Computed values

compound & symmetry & method & remark & E$_{form}$ [eV/atom] & lab value \\
\hline
Ni$_2$FeGe & Fm$\bar{3}$m, No. 225 & SevenNet-0 (machine-learned potential) & - & -0.18 & Ni2FeGe (alloy, Pm-3m): formation enthalpy = -103.2 kJ/mol (high-temperature direct reaction calorimetry) \\
Ni$_2$CoFe & Imm2, No. 44 & GGA-PBEsol & - & -0.01 & - \\
Cd$_2$Mg$_2$CsAs$_3$ & P4mm, No. 99 & GGA-PBEsol & - & -0.44 & - \\
Ca$_2$SrBaSb$_2$O & I4mm, No. 107 & HSE & - & -1.78 & - \\
Ba$_4$PBiO & I4mm, No. 107 & HSE & - & -1.60 & - \\
RhNiAgIr3 & Amm2 & BEEF-vdW & - & 0.37 & - \\
Zn$_5$Se$_4$Te & P3m1, No. 156 & GGA-PBEsol & - & -0.59 & - \\
SrBa$_3$Ge$_2$O$_8$ & Amm2, No. 38 & MACE-MPA-0 (machine-learned potential) & - & -2.46 & - \\
WCoNiCu & Pmmm & RPA@r2SCAN & doubtful: it includes the strain energy of another functional's geometry & 0.32 & - \\
Ga$_3$Co$_4$Fe & Pmmm, No. 47 & r²SCAN & doubtful & -0.23 & - \\
NaPbHfNbO6 & F-43m & SevenNet-l3i5+D3(BJ) (machine-learned potential) & - & -2.51 & - \\
ReLi$_2$Se$_3$ & R$\bar{3}$c, No. 167 & MACE-MPA-0 (machine-learned potential) & - & -0.53 & - \\
SnPd$_4$Ag & F$\bar{4}$3m, No. 216 & GGA-PBEsol & - & -0.07 & - \\
Ag$_4$PbCaGe$_2$S$_8$ & P222, No. 16 & GGA-PBEsol & - & -0.51 & - \\
W2ZrS5Te & Cm & rev-vdW-DF2 & - & -0.95 & - \\
AgPdSr$_2$ & Fm$\bar{3}$m, No. 225 & GGA-PBEsol & - & -0.35 & - \\
WSnS$_2$Se$_2$ & P$\bar{3}$m1, No. 164 & rev-vdW-DF2 & - & -0.35 & - \\
RhYH$_6$ & R$\bar{3}$m, No. 166 & PET-OMat-S (machine-learned potential) & - & -0.40 & - \\
In$_2$Y$_6$CN & P4/mmm, No. 123 & SevenNet-0 (machine-learned potential) & - & -0.81 & - \\
Ni$_3$Pt$_2$Mn$_3$Fe$_8$ & Amm2, No. 38 & GGA-PBEsol & doubtful & 0.02 & - \\
Ag$_2$LaGeSb & P4/nmm, No. 129 & HSE & doubtful: it includes the strain energy of another functional's geometry & -0.54 & - \\
Co$_3$Os$_2$Ge & P$\bar{3}$m1, No. 164 & LDA & doubtful: it includes the strain energy of another functional's geometry & 0.15 & - \\
Al$_5$IrCoTa & Pmm2, No. 25 & r2SCAN+rVV10 & - & -0.40 & - \\
Mg$_3$CuO$_4$ & R$\bar{3}$m, No. 166 & vdW-DF-C09 & doubtful: it includes the strain energy of another functional's geometry & -2.35 & - \\
MnNiGa4 & P4/mmm & PET-OMat-S (machine-learned potential) & - & -0.21 & - \\
AlNb$_{15}$ & Pm$\bar{3}$m, No. 221 & MACE-MPA-0 (machine-learned potential) & - & -0.04 & - \\
ZrMoSe2Te2 & P-3m1 & OFR2 & doubtful: it includes the strain energy of another functional's geometry & -0.69 & - \\
ZrCu$_2$S$_3$ & P2$_1$/m, No. 11 & vdW-DF3-opt2 & - & -0.92 & - \\
TlHO & P-1 & rev-vdW-DF2 & - & -0.34 & TlHO (phase not stated): formation enthalpy = -57.1 kcal/mol, or -0.825 eV/atom (298 K) \\
KHTeO$_3$ & P$\bar{1}$, No. 2 & GGA-PBEsol & - & -1.38 & - \\
C$_6$Cl$_8$O$_4$ & P$\bar{1}$, No. 2 & SevenNet-0+D3(BJ) (machine-learned potential) & doubtful: it relaxed to a cell whose proportions differ from the given one's by over 8% & -0.51 & - \\
InSb3S3Te3 & Pm & rev-vdW-DF2 & - & -0.26 & - \\